First-principles data

| Crystal | Space group | Case | Method | Remark | Result | expt. |
|---|---|---|---|---|---|---|
| AlRbS₂ | P4₂/m | - | DFT-LDA | - | E − E(Immm) 31.38 meV/atom; reciprocal of the direction-averaged inverse hole effective mass 1.587 mₑ | - |
| C4H10N2S4 | P21/c | - | DD-RSH-CAM | - | calculated min. direct gap 2.844 eV | - |
| NbSrF₆ | Fm3̄m | - | MS1 | - | average volume per atom 21.5 A^3/atom | - |
| Co₁₃Pd₂ | P1̄ | - | PET-OMat-S (machine-learned potential) | without LO-TO splitting | top zone-centre optical mode 254 cm⁻¹ | - |
| Ni5B2 | Cmmm | no spin | r²SCAN | - | density of states N(E) averaged over approximately EF ± 0.4 eV 0.904 states/eV per atom; E − E(FM start) 24.44 meV per Ni atom | - |
| Cu₃LaSb₂ | P3̄m1 | - | OFR2 | doubtful: it includes the strain energy of another functional's geometry | ΔEf -0.41 eV atom⁻¹ | - |
| GaTlHf₆N | F4̄3m | - | r²SCAN | - | average volume per atom 18.8 A^3/atom | - |
| AlNi₁₂P₃ | P4/mmm | at 6 GPa | r2SCAN+rVV10 | - | density of states N(E) averaged over approximately EF ± 0.4 eV 0.698 states/eV per atom | - |
| GdSc2ZnN | P4/mmm | - | GGA-PBEsol | - | calculated bandgap 0.00 eV | - |
| Al₂Ru | Cmcm | - | optB88-vdW | - | average volume per atom 14.2 A^3/atom | - |
| Sn₂Sc₂Ba₂O | I4/mmm | - | GGA-PBEsol | - | average volume per atom 26.6 A^3/atom | - |
| CaO | Pm-3m | at 4 GPa | HSE | - | average volume per atom 12.0 A^3/atom | CaO (Fm-3m) at ambient pressure: volume = 13.94 Å³/atom (298 K, diffraction) |